{"formula": "orthorhombic Pt₂Co₃Fe₃", "sg": "Fmmm, #69", "xc": "EAM (force field)", "atomic volume [Å3/atom]": 11.9}
{"formula": "Hf2Se3", "sg": "C2/m", "xc": "DFT (PBEsol)", "incompressibility [GPa]": 76}
{"formula": "Sr3MnN3", "sg": "P63/m", "case": "-1% biaxial strain in the (0001) plane", "xc": "HSE06 hybrid DFT", "calculated VBM–CBM gap [eV]": 0.00}
{"formula": "HfSi3C4", "sg": "P-43m", "case": "Imm2 order with 50% unlike pairs", "xc": "evGW0@r2SCAN", "median ħω of optical transitions [eV]": 6.123}
{"formula": "ZrTiPd2Si2", "sg": "R3m", "case": "+1.6% biaxial strain in the (11-20) plane", "xc": "HSE06 hybrid DFT", "atomic volume [Å3/atom]": 17.8}
{"formula": "orthorhombic Ni₂TaB₄", "sg": "Immm, #71", "case": "4.5 GPa", "xc": "DFT (PBEsol)", "electronic DOS in a window of about ±0.2 eV centered on the Fermi energy [states/eV per atom]": 0.386}
{"formula": "Sb2SnTeSe4", "sg": "P1", "xc": "GW (G0W0@HSE06)", "calculated Eg (direct) [eV]": 2.089}
{"formula": "cubic Ag₇Ir", "sg": "Fm3̄m, #225", "xc": "SevenNet-l3i5 (machine-learned potential)", "minimum optical phonon frequency ω_min at the Γ point (imaginary modes negative) [cm^-1]": 64.81}
{"formula": "monoclinic AgCo₄Ru₃", "sg": "Cm, #8", "xc": "PET-OMat-S (machine-learned potential)", "atomic volume [Å3/atom]": 12.9}
{"formula": "Kr", "sg": "P63/mmc", "case": "at 1.5 GPa", "xc": "HSE06+D3", "calculated VBM–CBM gap [eV]": 8.80, "measured": "Kr (solid, Fm-3m) at ambient pressure: band gap = 11.7 eV (20 K, optical absorption)"}
{"formula": "In5AsSb4", "sg": "I-4", "xc": "TASK", "remark": "doubtful: the gap is so narrow that the bands may be inverted", "direction-averaged hole mass mh (harmonic mean) [m_e]": 0.045}
{"formula": "orthorhombic SnSi₅Ge₆", "sg": "C222, #21", "xc": "PET-OMat-S (machine-learned potential)", "incompressibility [GPa]": 66}
{"formula": "cubic BiRhSe", "sg": "P2₁3, #198", "case": "biaxially strained by +3% in the (111) plane, cell otherwise fixed", "xc": "mBJ", "calculated Eg (direct) [eV]": 0.760}
{"formula": "tetragonal manganese aluminum", "sg": "P4/mmm, #123", "case": "120° spiral spin structure", "xc": "DFT-LDA", "calculated VBM–CBM gap [eV]": 0.00}
{"formula": "triclinic Pd₄V₃Ta", "sg": "P1̄, #2", "xc": "PET-OMAD-S (machine-learned potential)", "remark": "doubtful", "energy relative to the I4mm ordering [meV/atom]": -9.205}
{"formula": "orthorhombic carbon dioxide", "sg": "Pbcn, #60", "case": "8 GPa", "xc": "vdW-DF3-opt2", "remark": "without LO-TO splitting", "highest phonon wavenumber at q = 0 (without LO–TO splitting) [cm^-1]": 2379, "measured": "CO2 (alpha-CO2 (cubic), Pa-3): highest zone-centre phonon = 2344 cm⁻¹ (film, 65 K, infrared transmission spectroscopy)"}